Computed values

We ran PBEsol on ZnTe (remark: doubtful) and found that its static dielectric constant κ is 11.5. In experiments on it, the static permittivity is 9.7 (cubic, 298 K).
We ran LDA on W3Ta2Ti (space group P2/m, #10) and found that its theoretical band-gap energy is 0.00 eV.
We ran PBEsol on Ga2SrSe4 (space group Cccm, #66) and found that its volume is 26.1 Å3/atom.
We ran PBEsol on LuYO3 (space group R32, #155) (remark: doubtful) and found that its hole eff. mass (directional harmonic avg.) is 1.969 m₀.
When PdNiGeSi (space group Pm) is calculated with PBE (remark: doubtful: it includes the strain energy of another functional's geometry), the formation energy from the elements is -0.42 eV per atom.
We ran PBE on Ni5La3P (space group Imma, #74) and found that its formation energy from the elements is -0.52 eV per atom.
We ran r²SCAN+rVV10 on ordered LiTa0.5Nb0.5O3 (space group R-3, #148) and found that its formation energy from the elements is -2.89 eV per atom.
We ran PET-MAD-S 1.6+D3(BJ) (machine-learned potential) on Hf3Si3N8 (space group P-6, #174) and found that its Hill shear modulus is 47.15 GPa, its Young's modulus (Voigt–Reuss–Hill average) is 127.4 GPa, its C11 is 198.7 GPa, its C12 is 131.2 GPa, its C13 is 76.59 GPa and its C33 is 328.0 GPa.
When Ni5CoFe6 (space group P4/mmm, #123) (biaxially strained by +3% in the (001) plane) is calculated with WC, the spin polarisation near the Fermi level is -51.21 % and the highest spin magnetic moment among all atomic sites is 2.631 μ_B.
We ran PBE+D3(BJ) on PtSnSe4 (space group P-3m1, #164) (+1% [11-20] uniaxial strain) and found that its a is 3.814 Å, its cell parameter along the c axis is 10.67 Å, its crystallographic density Dx is 7.728 g/cc, its average distance from each atom to its closest neighbor is 2.629 Å, its minimum distance from Se to its nearest neighbors is 2.533 Å and its maximum first-shell bond length around selenium is 2.733 Å.
We ran RPBE on Sr3Hf2SnO9 (space group P4/mmm) (+3.6% shear strain between [110] and [001]) and found that its hole eff. mass (directional harmonic avg.) is 1.377 m₀.
We ran PBE on Sc4InN5 (space group R-3m) and found that its theoretical direct gap Eg,dir is 1.417 eV.
We ran PBEsol on CuAu2Co (space group C2/m, #12) (applied [100]–[010] shear of +6.75%) and found that its average distance from each atom to its closest neighbor is 2.612 Å, its minimum distance from Cu to its nearest neighbors is 2.625 Å and its maximum first-shell bond length around copper is 2.838 Å.
When NbWAl2N4 (space group P3m1) is calculated with PET-MAD-S 1.6 (machine-learned potential), the formation energy from the elements is -0.96 eV per atom.
We ran GFN1-xTB (tight binding) on AlB3N3As (space group Imm2, #44) (remark: doubtful: it relaxed to a cell whose proportions differ from the given one's by over 8%) and found that its lowest optical-branch frequency at the BZ center (negative for an imaginary mode) is -185.8 cm^-1.
We ran PBE on wurtzite MgS (space group P63mc) and found that its lowest optical-branch frequency at the BZ center (negative for an imaginary mode) is 89.48 cm^-1, its ε∞ (isotropic average) is 4.033, its orientationally averaged refractive index in the long-wavelength limit is 2.008 and its birefringence (ne − no) is 0.025. In the lab, MgS (B1, Fm-3m) shows a refractive index of 2.271 (at 589 nm). In the lab, MgS (rock-salt, Fm-3m) shows an electronic permittivity of 5.11.
We ran PBE on La2SbF2Cl (space group P4mm) (on the lattice of La2AsF2Cl) and found that its bulk modulus is 88 GPa.
When GeBiSbTe4 (space group R3m, #160) (biaxially strained by -1% in the (0001) plane) is calculated with rev-vdW-DF2, the a is 4.277 Å, the cell parameter along the c axis is 41.81 Å, the crystallographic density Dx is 6.872 g/cc, the average distance from each atom to its closest neighbor is 3.012 Å, the minimum distance from Bi to its nearest neighbors is 3.082 Å and the maximum first-shell bond length around bismuth is 3.217 Å.
When AlAgLi2 (space group Fm-3m, #225) is calculated with r²SCAN, the D(E) averaged from about 0.2 eV below to about 0.2 eV above EF is 0.286 states/eV per atom and the average Fermi velocity is 11.13 10⁵ m/s.
When FeCrO3 (space group R3c, #161) is calculated with SCAN, the highest spin magnetic moment among all atomic sites is 3.949 μ_B.
We ran LAK on Bi2AuAgK4 (space group C2/m, #12) (biaxially strained by -1% in the (100) plane) and found that its theoretical band-gap energy is 1.16 eV.
When SnGe5 (space group I-4m2) is calculated with r²SCAN, the a is 4.118 Å, the cell parameter along the c axis is 17.52 Å, the crystallographic density Dx is 5.385 g/cc and the average distance from each atom to its closest neighbor is 2.504 Å.
We ran r²SCAN on A-type Lu2O3 (space group P-3m1) and found that its volume is 12.3 Å3/atom. Measurements on Lu2O3 (I213) find a volume of 14.02 Å³/atom (diffraction).
When a sheet of ordered GaTe0.5Se0.5 (under an in-plane biaxial strain of +1%) is calculated with HSE06, the theoretical band-gap energy is 1.97 eV.
We ran PBE+D3(BJ) on SnLiTeSe (space group R3m, #160) (lattice fixed to that of AgSnTeSe) and found that its theoretical band-gap energy is 0.00 eV.
When HgLi2I4 (space group P-42m, #111) is calculated with HSE06, the theoretical band-gap energy is 2.61 eV.
When InMn4Cr (space group P6_3mc, #186) is calculated with PBE, the magnetic moment is 0.12 μ_B/atom.
When InGaAlAs3 (space group Pmm2) (+1.5% uniaxial strain along [001], other dimensions held) is calculated with PBE0, the theoretical direct gap Eg,dir is 1.872 eV.
We ran PBEsol on ordered Cd0.5Hg0.5Te (space group P-4m2, #115) (pressure: 3 GPa) and found that its volume is 32.3 Å3/atom.
When AlBNP (space group P-6m2, #187) is calculated with revPBE+D3(BJ), the volume is 13.2 Å3/atom.
When TaW2 (space group Fmmm, #69) (lattice fixed to that of W2Mo) is calculated with PET-MAD-S 1.6 (machine-learned potential), the lowest optical-branch frequency at the BZ center (negative for an imaginary mode) is 109.8 cm^-1.
When In2CTe (space group R3m) (+0.5% biaxial strain in the (0001) plane) is calculated with PBEsol, the D(E) averaged from about 0.2 eV below to about 0.2 eV above EF is 0.018 states/eV per atom, the E(ε) − E(0) is 0.463 meV atom⁻¹ and the average in-plane normal stress (+ tensile, − compressive) is 0.671 GPa.